Simulation summary

Within PBEsol, Co3Pt [I4/mmm] is found to have a compression modulus of 242 GPa.
3R-MoS2 was studied in r2SCAN+D3(BJ), where its volume equals 17.8 Å³ per atom. When MoS2 (R3m) is measured, the volume is 17.68 Å³/atom (diffraction).